DFT results

formula & space group & case & experimental value & method & remark & result \\
\hline
(010) monoclinic ordered Hf$_{0.5}$Zr$_{0.5}$O$_2$ surface & #14 & slab thickness = 9.7 Å & - & SevenNet-0+D3(BJ) (machine-learned potential) & - & surface energy 1.48 J/m² \\
monoclinic ordered Ba$_{0.5}$Sr$_{0.5}$AlAs & #6 & neutral vacant Sr site, 24-atom host supercell & - & PBEsol & - & mean outward shift of the defect site's first shell of neighbours -0.013 Å; largest shift of a host atom 0.204 Å \\
(110) chalcopyrite CdSnAs$_2$ surface & - & slab thickness = 6.5 Å & - & PBEsol+D3(BJ) & - & ionization energy 5.02 eV \\
CdZn2SeTe2 & P3m1 & - & - & PBEsol & - & shear modulus (Hill average) 20.18 GPa; Young's modulus (Hill average) 53.33 GPa; elastic constant C11 78.41 GPa; elastic constant C12 34.08 GPa; elastic constant C13 32.51 GPa \\
SrPbHfZrO6 & R3m & - & - & HSE06@PBE & - & calculated band gap 5.14 eV \\
orthorhombic ordered Hf$_{0.5}$Zr$_{0.5}$MoSi & #26 & neutral vacant Hf site, 24-atom host supercell & - & r2SCAN & - & density of states within about 0.4 eV of the Fermi level 0.371 states/eV per atom \\
4H-SnS2 & P63mc & sheet, 1 layer & SnS2 (P-3m1): electron affinity 4.24 eV & HSE06@PBE & - & electron affinity 4.93 eV \\
(110) β-Sn surface & - & slab thickness = 4.2 Å & Sn (I41/amd): mean surface energy 0.68 J/m² (polycrystal) & PBE & - & surface energy 0.41 J/m² \\
tetragonal Pb$_2$TiSnO$_6$ & #99 & - & - & HSEsol & - & calculated band gap 2.90 eV \\
cubic Mo$_6$IrAu & #200 & - & - & PBE & doubtful: the average over energy may be far from the value at the Fermi level itself, and can even change the other way & density of states within about 0.4 eV of the Fermi level 1.037 states/eV per atom \\
WMo2Ni2 & C2/m & (100) surface, 11.9 Å film & - & PBE & - & surface energy 2.75 J/m² \\
(11-20) rhombohedral ordered Ga$_{0.5}$Al$_{0.5}$P surface & #160 & slab thickness = 7.7 Å & - & r2SCAN+D3(BJ) & - & ionization energy 5.86 eV \\
monoclinic InS & #12 & atomically thin sheet, number of layers: 1 & - & PET-OMat-S+D3(BJ) (machine-learned potential) & - & cleavage energy 0.49 J/m² \\
MgZnO2 & R3m & (11-20) surface, 4.9 Å film & MgZnO2 (alloy, P63mc): band gap 4.5 eV (film) & PBE & - & calculated smallest direct gap 2.164 eV \\
(11-20) hexagonal NbP surface & #187 & slab thickness = 10.0 Å & bulk NbP (I41md): band gap 0 eV (a metal, no gap) & PBE & - & calculated band gap 0.00 eV \\
hexagonal NbW$_2$MoS$_8$ & #187 & neutral vacant S site (site 3 of 4), 36-atom simulation cell, with respect to the elemental phases & - & SevenNet-l3i5 (machine-learned potential) & doubtful: it includes the strain energy of another functional's geometry & formation energy 2.64 eV \\